Calculated properties

## β-cristobalite SiO2 (space group I-42d)
PET-OMAD-S (machine-learned potential) results
remark: without LO-TO splitting
highest optical phonon frequency at Γ: 1091 1/cm
experimental value: SiO2 (rutile (stishovite), P42/mnm): highest zone-centre phonon 967 cm⁻¹ (Raman scattering)